First-principles data

[PBEsol] AlB2-type zirconium diboride (P6/mmm, hexagonal), at 7.5 GPa: volume = 10 Å³/atom; vs expt.: ZrB2 (P6/mmm) at ambient pressure: volume = 10.18 Å³/atom (diffraction)
[LDA] wurtzite zinc sulphide (P63mc, hexagonal), +1% biaxial strain in the (0001) plane: volume = 19 Å³/atom; vs expt.: unstrained ZnS (P63mc): volume = 19.81 Å³/atom (diffraction)
[PET-OMat-S (machine-learned potential)] HfCd3 (I4/mmm, tetragonal): volume = 21 Å³/atom
[r2SCAN] YLiGe (P63mc, hexagonal): volume = 20 Å³/atom
[PET-OMat-S (machine-learned potential)] cesium auride (Pm-3m, cubic), +1% biaxial strain in the (001) plane: volume = 42 Å³/atom; vs expt.: unstrained CsAu (Pm-3m): volume = 38.60 Å³/atom (293 K, diffraction)
[LDA] Pb4Te3S (Pm-3m): volume = 30 Å³/atom
[PBEsol] L12 Pt3Y: volume = 17 Å³/atom; vs expt.: volume = 16.84 Å³/atom (diffraction)
[PBEsol] dipotassium molybdate (Fd-3m, cubic): volume = 17 Å³/atom; vs expt.: K2MoO4 (C2/m): volume = 18.21 Å³/atom (diffraction)
[PBEsol] TaWAl6 (Cmmm, orthorhombic): volume = 15 Å³/atom
[GFN1-xTB (tight binding)] indium(III) phosphide: volume = 27 Å³/atom; vs expt.: volume = 25.41 Å³/atom (diffraction)
[PBE+D3(BJ)] CaCd2Sb2 (P-3m1, trigonal): volume = 28 Å³/atom; vs expt.: volume = 28.44 Å³/atom (diffraction)
[r2SCAN] antifluorite potassium selenide (Fm-3m, cubic): volume = 38 Å³/atom; vs expt.: volume = 37.69 Å³/atom (diffraction)
[PET-OMAD-S (machine-learned potential)] K2Pt (Fm-3m, cubic): volume = 35 Å³/atom
[PBEsol] ScYAl2N4 (R3m, rhombohedral): volume = 10 Å³/atom
[PET-OMAD-S (machine-learned potential)] cubic barium chloride (Fm-3m, cubic): volume = 32 Å³/atom; vs expt.: volume = 32.95 Å³/atom (diffraction)
[PBEsol] hexagonal titanium diboride, -2.4% uniaxial strain along [1-100]: volume = 8 Å³/atom; vs expt.: unstrained TiB2 (P6/mmm): volume = 8.59 Å³/atom (diffraction)